Rb<sub>2</sub>TcCl<sub>2</sub>F<sub>4</sub> [C2/m] by HSE06 hybrid DFT -> calculated band gap 3.89 eV
Ca<sub>3</sub>Al<sub>2</sub>Ge<sub>3</sub> [Pnma] by HSE06 hybrid DFT -> calculated band gap 0.00 eV
Nb3O7F [Cm] by HSE06 hybrid DFT -> calculated band gap 3.89 eV; vs observed: Nb3O7F (Cmmm): band gap 3.39 eV (powder, UV-Vis diffuse reflectance)
C<sub>16</sub>H<sub>18</sub>ClNO<sub>2</sub> [P2<sub>1</sub>] by HSE06 hybrid DFT -> calculated band gap 5.25 eV